First-principles data

Compound  Symmetry  System  Theory  Remark  Result  lab value
Y3Co3In  Cmcm  -  PBEsol  -  shear sound speed (polycrystalline) 2.208 km s⁻¹; θ_D from elastic constants 275.8 K  -
Al2GaSb3  P3m1, no. 156  -  GLLB-SC  -  electron effective mass m* 0.07 m0  -
AuBi2CuO2S2  P-4m2, no. 115  -  revTPSS  -  calculated bandgap energy 0.27 eV  -
K2NiF4-type O4Sr2Ti  -  +1.5% strain applied along the [110] axis  PBEsol  without LO-TO splitting  highest phonon wavenumber at q = 0 (without LO–TO splitting) 562 cm-1  unstrained O4Sr2Ti (I4/mmm): highest zone-centre phonon 578 cm⁻¹ (powder, Raman)
Se4WZn  P2/c, no. 13  -  PBEsol  -  volume 21.9 A^3/atom  -
C5Ge2Si7  R3m, no. 160  under 2 GPa  HSE06  -  calculated bandgap energy 0.00 eV  -
monoclinic AgCNS  -  -3% strain applied along the [100] axis  evGW0@r2SCAN  -  calculated bandgap energy 3.97 eV  AgCNS (C2/c): band gap 3.4 eV (powder, nanostructure, diffuse reflectance)
Cu3Au-type Ni3Sn  -  (001)-plane biaxial strain: +0.5%  PBEsol  -  calculated bandgap energy 0.00 eV  unstrained Ni3Sn (P63/mmc): band gap 0 eV (a metal, no gap)
ClHSTi  R3m, no. 160  -  DSH  -  calculated bandgap energy 2.42 eV  -
InNi2  Cmcm, no. 63  -1.5% strain applied along the [100] axis  LDA  -  near-Fermi-level density of states (DOS, window half-width ≈ 0.2 eV) 0.721 states/eV per atom  -
CN2Ti2W  I4mm, no. 107  under 8 GPa  r2SCAN  -  volume 9.7 A^3/atom  -
C2CoNi  Pm, no. 6  -  r2SCAN  -  unit-cell parameter a 3.656 Å; cell parameter along the b axis 2.526 Å; c lattice constant 3.746 Å; crystallographic density D_x 7.439 g/cc; average nearest-neighbor distance ⟨d_NN⟩ 1.705 Å; angle β between the conventional lattice vectors a and c 113.9 degrees  -
B1 CdS  -  (110)-plane biaxial strain: -4.5%  HSE06  -  calculated smallest direct gap 2.586 eV; strain energy E_s 39.35 meV per atom; average in-plane stress (tensile positive) -6.958 GPa  unstrained CdS (greenockite, P63mc): band gap 2.4 eV
FeMg4Ni4Ru3Ti4  P-43m, no. 215  -  PET-OMat-S (machine-learned potential)  -  bulk modulus 140 GPa  -
O6PbSr2Zr  Pmna, no. 53  -  r2SCAN  doubtful  m_h* (harmonic average over directions) 0.776 m0  -
Mn5Ta4Ti  P4/mmm, no. 123  -  r2SCAN-L  -  near-Fermi-level density of states (DOS, window half-width ≈ 0.2 eV) 0.593 states/eV per atom  -
As2CuIrLa2O2  P-4m2, no. 115  (001)-plane biaxial strain: -1.5%  PBEsol  -  volume 17.5 A^3/atom  -
CN2O3Ti12  Cmm2, no. 35  -  r2SCAN  -  unit-cell parameter a 6.997 Å; cell parameter along the b axis 7.008 Å; c lattice constant 9.075 Å; crystallographic density D_x 4.944 g/cc; average nearest-neighbor distance ⟨d_NN⟩ 2.062 Å; shortest bond length from Ti to its first coordination sphere 2.038 Å  -
FNb2O7Sb  Cmmm, no. 65  (001)-plane biaxial strain: -1.5%  HSE06  -  calculated bandgap energy 3.46 eV  -
FeMnSn  Pnma, no. 62  (001)-plane biaxial strain: -3.6%  r2SCAN  -  magnetization M 1.85 μB per atom  -
CrN2W  Cm, no. 8  -2.25% (001) biaxial strain, out-of-plane dimension fixed  HSE06  -  highest spin moment of any atom 3.003 Bohr magnetons  -
NbS3Se3Sn2  R3, no. 146  under 4 GPa  LDA  doubtful: the average over energy may be far from the value at the Fermi level itself, and can even change the other way  near-Fermi-level density of states (DOS, window half-width ≈ 0.2 eV) 0.239 states/eV per atom  -
cinnabar-type CdTe  -  -  PET-MAD-S 1.6 (machine-learned potential)  -  volume 31.4 A^3/atom  CdTe (F-43m): volume 34.01 Å³/atom (diffraction)
MnPd2Pt  P4/mmm, no. 123  constrained to the MnPtNi2 lattice  PBEsol+DMFT  -  max. long-lived d moment (PM state) 3.541 Bohr magnetons; maximum equal-time d-shell moment 3.709 Bohr magnetons  -